Simulation summary

cubic hafnium(IV) oxide [#225] was studied in r2SCAN+D3(BJ), where its E − E(P42/nmc) equals 30.06 meV per atom.
Within r2SCAN+rVV10, titanium disulphide [#164] (+3% (0001) biaxial strain) (remark: without LO-TO splitting) is found to have a highest optical phonon frequency at Γ of 352 cm-1.
When F2 Fe1 O2 Sb1 (C2/c) is measured, a = 11.913, b = 4.96, c = 5.5 Å (single crystal, 293 K, single-crystal X-ray diffraction, on the paper's own axes). F2 Fe1 O2 Sb1 [#15] (at 2 GPa) was studied in r²SCAN, where its a-axis lattice constant equals 11.81 Å, its b equals 4.922 Å, its unit cell dimension c equals 5.432 Å, its calculated density equals 5.378 g/cm³, its mean nearest-neighbour distance equals 1.957 Å and its minimum first-shell distance around Sb equals 2.002 Å.
thortveitite-type magnesium diarsenate [#12] was studied in GGA-PBE (remark: doubtful), where its hole eff. mass (directional harmonic avg.) equals 1.354 m₀.
Ge1 O4 Si1 [#216] was studied in GGA-PBEsol, where its average volume per atom equals 18.9 Å^3/atom.
Hg2 Mg1 S1 Te2 [#44] was studied in SevenNet-0 (machine-learned potential), where its softest optical mode frequency at q = 0 (negative if unstable) equals 10.30 cm-1.
Ti1 W3 [#10] ([001] axis strained uniaxially by +0.75%) was studied in GGA-PBEsol, where its theoretical band gap equals 0.00 eV.
Mg2ScAl3O8 [R-3m] was studied in rigid-ion Morse (force field), where its softest optical mode frequency at q = 0 (negative if unstable) equals 191.0 cm-1.